Calculated properties

r²SCAN run on Ca2U2N5 [Cmcm] finished: density = 7.32 g/cm³, cohesive energy = 5.75 eV/atom
PBE run on spinel ZnGa2O4 [Fd-3m] finished: density = 5.92 g/cm³, energy above competing phases = -45 meV/atom, cohesive energy = 4.45 eV/atom [expt.: density = 6.08 g/cm³ (spinel, X-ray density)]
r2SCAN+rVV10 run on monoclinic potassium copper ruthenium oxide KCuRu2O6 [C2/m] finished: volume = 14.4 Å³/atom
PBE run on hexagonal tungsten phosphide WP [P-6m2] finished: calculated band gap = 0.00 eV [expt.: WP (B31, Pnma): band gap = 0 eV (a metal, no gap)]
PBE run on RuIr2B2 [R3m] finished: magnetic moment = 0.00 μB/atom
r²SCAN run on tetragonal calcium silver silicide Ca9Ag4Si5 [P4/mmm] finished: magnetic moment = 0.00 μB/atom
r²SCAN run on monoclinic EuSiP2O8 [C2/m] finished: volume = 11.7 Å³/atom
HSE06 run on rhombohedral LuRbTeS [R3m] finished: calculated least direct gap = 2.71 eV
r2SCAN+rVV10 run on cubic potassium actinium technetium oxide KAcTc2O6 [Fm-3m] finished: volume = 12.5 Å³/atom
PBEsol run on K2Mn3S4 [C222] finished: magnetic moment = 0.56 μB/atom
r²SCAN run on tetragonal potassium nickel fluoride K2NiF5 [P4/mmm] finished: density = 3.00 g/cm³, energy above competing phases = -7 meV/atom, cohesive energy = 3.95 eV/atom
BEEF-vdW run on orthorhombic lithium silver manganese sulfide LiAgMnS2 [I212121] finished: volume = 19.8 Å³/atom
r2SCAN+rVV10 run on Rb2Al2Se3S [P-1] finished: volume = 30.0 Å³/atom
HSE06 run on orthorhombic LuSeI [Pmmn] finished: calculated least direct gap = 3.11 eV
r2SCAN+rVV10 run on trigonal Mo2CF2 [P-3m1] finished: formation energy = -1.23 eV/atom
r²SCAN run on rhombohedral strontium lead oxide SrPbO3 [R-3] finished: magnetic moment = 0.00 μB/atom
r²SCAN run on Ba2ZnO2Cl2 [I4/mmm] finished: density = 5.16 g/cm³, energy above competing phases = 34 meV/atom, cohesive energy = 4.52 eV/atom
r²SCAN run on CoRhO2 [R-3m] finished: volume = 9.9 Å³/atom
r2SCAN linear response run on orthorhombic barium iron oxide BaFe2O4 [Pmna] finished: magnon bandwidth by linear response = 158 meV, Curie-Weiss temperature by linear response = -1312 K, magnon speed by linear response = 51.8 km/s
r²SCAN run on V3Cr3BP2 [P-62m] finished: formation energy = -0.62 eV/atom
r²SCAN run on cubic ZrBaO3 finished: volume = 14.9 Å³/atom [expt.: volume = 14.73 Å³/atom (diffraction)]
PBE run on cubic sodium iridium silicide Na3Ir4Si4 [I-43m] finished: formation energy = -0.49 eV/atom
r²SCAN run on monoclinic lanthanum scandium gallium oxide La2ScGaO6 [P21/c] finished: magnetic moment = 0.00 μB/atom
r²SCAN run on tetragonal ytterbium scandium aluminum silicide Yb4ScAlSi4 [P4/m] finished: magnetic moment = 0.17 μB/atom